| formula | space group | system | method | remark | result |
|---|---|---|---|---|---|
| monoclinic copper manganese sulfide CuMnS$_{2}$ | Cm | (2 0 -1) facet | DFT (r2SCAN) | - | specific surface energy 0.47 J m⁻² |
| tetragonal Zn$_{7}$Ni$_{8}$Mn(CN)$_{32}$ | P-42m | - | DFT (r2SCAN) | the magnetic order is undecided | maximum local moment m$_{max}$ 3.89 μ_B; spontaneous magnetization 0.04 T; energy by which FM order is favored over the best competing order 0.0 meV per magnetic atom |
| MgZn8GeF20 | C2/m | - | DFT (r2SCAN) | - | self-trapped hole (STH) binding energy 1.72 eV; STH level depth 3.30 eV |
| orthorhombic Sc$_{2}$Pt$_{5}$Al intermetallic | Pbam | - | DFT (r2SCAN) | - | incompressibility 194 GPa |
| orthorhombic ZrRhAl$_{2}$ intermetallic | Cmcm | - | DFT (r2SCAN) | - | magnetization M 0.00 μ_B/atom |
| hexagonal zirconium lead carbide Zr$_{4}$Pb$_{3}$C$_{2}$ | P6$_{3}$/mmc | - | DFT (r2SCAN) | - | calculated bandgap 0.00 eV |
| dimorphite (As4S3) | Pnma | - | r²SCAN+rVV10 | - | magnetization M 0.00 μ_B/atom |
| tetragonal La$_{2}$O$_{2}$Te | I4/mmm | face: (0 0 1), rich: Te | DFT (r2SCAN) | - | surface energy of the most stable (001) termination in the Te-rich limit 0.71 J m⁻² |
| trigonal GeNF | P-3m1 | (0001) facet | HSE06, as a correction to r²SCAN+rVV10 | - | ionisation energy calculated with HSE06 11.70 eV; HSE06 electron affinity 10.02 eV |
| monoclinic K$_{2}$SeS$_{4}$ | C2/m | - | HSE06+D3 | - | enthalpy of formation -0.70 eV per atom |
| SrAl3Si | P4/nmm | - | DFT (PBEsol) | - | magnetization M 0.00 μ_B/atom |
| orthorhombic BeSiN$_{2}$ | Pna2$_{1}$ | - | DFT (r2SCAN) | - | atomic volume 8.5 A^3/atom |
| rhombohedral magnesium vanadium boride Mg$_{2}$V$_{4}$B$_{9}$ | R-3m | - | DFT (r2SCAN) | - | formation energy ΔE$_{cp}$ relative to the most competing phases 26 meV/atom; total density of states (TDOS) at E$_{F}$ 0.41 per eV per atom |
| tetragonal titanium nitride Ti$_{5}$N$_{4}$ | I4/m | - | a learned potential, quasi-harmonic to first order, on a structure that the potential relaxed and DFT didn't | - | MLIP-predicted CLTE at T = 300 K, averaged over the three axes 5.7 ppm/°C; mean linear thermal expansion coefficient from 300 to 1000 K predicted by a machine-learning potential 7.1 ppm/°C; Grüneisen parameter γ at 300 K (MLIP) 1.41; thermal pressure coefficient αK_T at 300 K (MLIP) 4.07 MPa/K; lattice thermal expansion coefficient (1/a)(da/dT) at 300 K with an ML potential 7.1 ppm/°C; linear thermal expansion coefficient along the b axis at 300 K from a machine-learned potential 7.1 ppm/°C |
| hexagonal KY$_{4}$Th$_{3}$As$_{6}$Te$_{2}$ | P6$_{3}$/mmc | - | DFT (r2SCAN) | - | incompressibility 67 GPa |
| orthorhombic rhodium vanadium oxide RhVO$_{4}$ | Cmcm | (0 1 0) facet | DFT (r2SCAN) | - | specific surface energy 1.30 J m⁻² |
| orthorhombic vanadium nickel oxide V$_{3}$NiO | Cmcm | non-spin-polarized | DFT (r2SCAN) | - | atomic volume 11.0 A^3/atom |
| monoclinic titanium tungsten oxide TiWO$_{5}$ | C2/m | - | r²SCAN+U | - | enthalpy of formation -2.60 eV per atom |
| tetragonal Cs$_{2}$KYH$_{4}$F$_{2}$ | I4/mmm | - | an estimate of Ce³⁺'s light (r²SCAN+U ΔSCF and a learned potential's force constants) | - | estimated Stokes shift for trivalent cerium 0.32 eV; estimated bandwidth of each component of the Ce³⁺ emission doublet at 300 K 326 meV |
| monoclinic Na$_{3}$Y$_{4}$AgSe$_{4}$S$_{4}$ | Cm | - | DFT (r2SCAN) | - | crystallographic density D$_{x}$ 4.24 g/cm³; formation energy ΔE$_{cp}$ relative to the most competing phases 22 meV/atom; atomization energy per atom 4.69 eV per atom |
| trigonal scandium hafnium niobium nitride Sc$_{2}$Hf$_{5}$NbN$_{8}$ | P-3m1 | (10-10) facet | RPBE | - | energy of adsorption of CO (GGA-RPBE) -1.42 eV |
| orthorhombic Mg$_{3}$Se$_{2}$S | Immm | - | r²SCAN+rVV10 | - | enthalpy of formation -1.54 eV per atom |
| monoclinic Li$_{4}$ZnTeO$_{6}$ | C2/m | - | r²SCAN, harmonic | - | lowest zone-center optical phonon frequency from r2SCAN (imaginary modes shown as negative) 92 cm⁻¹; highest Γ-point phonon frequency without LO-TO splitting (r2SCAN) 679 cm⁻¹; ω$_{min}$ at cell-doubling q-points (r2SCAN, negative if imaginary) 47 cm⁻¹; softest unstable phonon frequency calculated with the r2SCAN functional (negative, or 0 if there is none) 0 cm⁻¹; r²SCAN maximum phonon frequency ω$_{max}$ 771 cm⁻¹; average phonon frequency ⟨ω⟩ calculated with r2SCAN 375 cm⁻¹ |
| Li2NdCuOSeS | P4/nmm | - | r²SCAN+rVV10 | - | atomic volume 16.5 A^3/atom |